Computed values

In the lab, LaInO3 (Pnma) shows a volume of 13.97 Å³/atom (295 K, diffraction). At the r2SCAN+rVV10 level, orthorhombic perovskite LaInO$_{3}$ shows a cell volume per atom of 14.0 Å³ per atom.

At the r2SCAN+rVV10 level, Mg1 O5 Zn4 (I$\bar{4}$m2) shows a cell volume per atom of 11.7 Å³ per atom.

According to rev-vdW-DF2, TiSe5 (Cmcm) has a cell volume per atom of 24.2 Å³ per atom.

Experiment gives ZnO (P63mc) a volume of 11.90 Å³/atom (293 K, diffraction). At the B3LYP level, wurtzite ZnO shows a cell volume per atom of 12.3 Å³ per atom.

At the r2SCAN+D4 level, Ge4 S1 Se3 (P$\bar{1}$) shows a cell volume per atom of 23.3 Å³ per atom.

According to DFT-r2SCAN, Mg32Rh31PbSi32 (Cm) has a cell volume per atom of 15.5 Å³ per atom.

According to r2SCAN+rVV10, Al2 Mg2 S3 Te2 (P$\bar{3}$m1) has a cell volume per atom of 24.0 Å³ per atom.

According to r2SCAN+D4, As1 S3 Sb1 (Pnma) has a cell volume per atom of 23.9 Å³ per atom.

When SrBe3O4 (P-62c) is measured, the volume is 10.21 Å³/atom (diffraction). At the DFT-r2SCAN level, SrBe3O4 (P-62c) shows a cell volume per atom of 10.2 Å³ per atom.

In the lab, Mo15 Rb3 Se17 (P63/m) shows a volume of 23.38 Å³/atom (diffraction). At the DFT-r2SCAN level, Mo15 Rb3 Se17 (P6$_{3}$/m) shows a cell volume per atom of 24.2 Å³ per atom.

According to DFT-r2SCAN, Ba2VN3 (Cmce) has a cell volume per atom of 18.5 Å³ per atom.

According to DFT-r2SCAN, MnNb8Mo3O32 (P1) has a cell volume per atom of 13.9 Å³ per atom.